DFT results

SevenNet-l3i5 (machine-learned potential) gives Pb2K2CS in P3m1 a bulk elastic modulus of 18 GPa.
PET-MAD-S 1.6+D3(BJ) (machine-learned potential) gives Pb2ZrTiO6 in P4mm (-2% biaxial strain in the (100) plane) an energy relative to the unstrained structure of 7.574 meV per atom and an average in-plane stress (tensile positive) of -4.745 GPa.
GW (G₀W₀@PBE) gives rutile-type SiO2 a calculated minimum vertical band gap of 7.903 eV. As measured, SiO2 (P42/mnm) has an optical gap of 8.75 eV (single crystal, 290 K, optical absorption threshold).
PBE+D3(BJ) predicts that LiAsF4 in C2/m has an atomic volume of 13.1 Å^3/atom.
rev-vdW-DF2 predicts that GeBi2Sb2I2 in R-3m (-1.6% biaxial strain in the (0001) plane) has a cell length a of 4.304 Å, a lattice parameter c of 43.09 Å, a D_calc of 7.118 g/cc, a mean nearest-neighbour (NN) spacing of 3.086 Å, a min. Ge–1NN distance of 2.969 Å and a longest Ge–neighbour distance in the first coordination sphere of 2.969 Å.
PET-OMat-S (machine-learned potential) predicts that ordered Fe3Ge0.5Si0.5 in P4/mmm (remark: without LO-TO splitting) has a maximum zone-center phonon frequency (no LO-TO splitting) of 325 cm⁻¹.
r2SCANh gives shcherbinaite (V2O5) a calculated electronic band gap of 2.91 eV. Experimentally, it has a band gap of 2.1 eV.
PET-OMAD-S+D3(BJ) (machine-learned potential) gives MoSSe in P-6m2 (P-6m2 order with 30% unlike pairs) a configurational energy (P3m1 ordering taken as zero) of -0.082 meV per atom.
PBE predicts that Zn3Cs2GeAs4 in C222 (on the lattice of Rb2Zn3GeAs4) has a D(E) averaged from about 0.2 eV below to about 0.2 eV above E_F of 0.120 states/eV per atom.
PBEsol gives La3V3Tl2C2 in P-4m2 (remark: doubtful: it includes the strain energy of another functional's geometry) a ΔH_f of 0.15 eV per atom.
PBEsol gives CoSc3C4 in Immm a cell length a of 3.407 Å, a lattice parameter b of 4.291 Å, a lattice parameter c of 11.84 Å, a D_calc of 4.639 g/cc, a mean nearest-neighbour (NN) spacing of 1.861 Å and a min. Co–1NN distance of 2.031 Å. Measurements on it find a = 3.395, b = 4.375, c = 11.997 Å (high-temperature orthorhombic, single crystal, 300 K, single-crystal X-ray diffraction, on the paper's own axes).
PBE gives ordered W0.5Mo0.5O3 in Pmm2 (-1.2% biaxial strain in the (001) plane) (remark: doubtful: the gap is so narrow that the bands may be inverted) a conduction-band effective mass of 0.23 m_e.
LDA gives Cr2TlKF6 in Fm-3m (+2% biaxial strain in the (001) plane) a magnetic moment per atom of 0.80 μ_B/atom.
MACE-MPA-0 (machine-learned potential) predicts that Nb2S5 in C2 has an atomic volume of 27.0 Å^3/atom.
LDA predicts that FeMn3Si4 in R3 (+3% shear strain between [0001] and [11-20]) has a D(E) averaged from about 0.2 eV below to about 0.2 eV above E_F of 1.013 states/eV per atom, an energy relative to the unstrained structure of 4.232 meV per atom and a shear stress σ_s of 4.185 GPa.
PBEsol predicts that ordered Ta0.5Nb0.5N in P-6m2 has an atomic volume of 10.6 Å^3/atom.
HSEsol gives VHfS4 in Pc a magnetic moment per atom of 0.17 μ_B/atom.
HSE06 gives ZrHf2Se6 in P-3m1 (-3% biaxial strain in the (0001) plane) (remark: doubtful: the step to a band edge, which was taken from another method's bands, may not hold here) a calculated minimum vertical band gap of 1.512 eV.
PBE gives a 2D sheet of WTaS4 (-1.5% uniaxial strain in its plane, at right angles to a shortest lattice vector) a work function of 5.77 eV.
HSE06@PBE predicts that β-AlGaO3 (-1% biaxial strain in the (001) plane) has a calculated minimum vertical band gap of 5.556 eV. Measurements on AlGaO3 (alloy, R-3c) find a band gap of 6.45 eV (film, XPS energy-loss onset).
PBE+D3(BJ) gives Sn2S3Se in Cm a min. Se–1NN distance of 2.694 Å and a longest Se–neighbour distance in the first coordination sphere of 2.696 Å.
PBE predicts that ordered Ge0.5Sn2.5N4 in I-4 (remark: without LO-TO splitting) has a maximum zone-center phonon frequency (no LO-TO splitting) of 719 cm⁻¹.
PBE+D3(BJ) predicts that Sn3GeSi2N8 in Pm (remark: doubtful) has a hole eff. mass (directional harmonic avg.) of 2.007 m_e.
rev-vdW-DF2 predicts that 1T-NiTe2 in P-3m1 has a D_calc of 7.685 g/cc, a mean nearest-neighbour (NN) spacing of 2.592 Å, a cell length a of 3.864 Å, a lattice parameter c of 5.245 Å and an avg. NN distance at the Ni site (6 neighbors) of 2.592 Å. In the lab, NiTe2 (P-3m1) shows a density of 7.52 g/cm³ (CdI2 type, X-ray density, second preparation, X-ray powder diffraction) and a = 3.854 Å (CdI2 type).